Compound; Space group; Functional; Largest thermodynamic driving force for aqueous decomposition at pH 0 over the 1.23 to 1.8 V potential window, normalized per Mn atom [eV]
MnHfO4; P2/c; derived from a Pourbaix diagram (r2SCAN+U, with tabulated energies of ions and oxides); 1.01
ilmenite-type NiMnO3; -; derived from a Pourbaix diagram (r2SCAN+U, with tabulated energies of ions and oxides); 1.48
wolframite-type MnMoO4; -; derived from a Pourbaix diagram (r2SCAN+U, with tabulated energies of ions and oxides); 2.33
MnNbO4; C2/m; derived from a Pourbaix diagram (r2SCAN+U, with tabulated energies of ions and oxides); 1.55
MnSnO4; I4_1md; derived from a Pourbaix diagram (r2SCAN+rVV10, with tabulated energies of ions and oxides); 1.08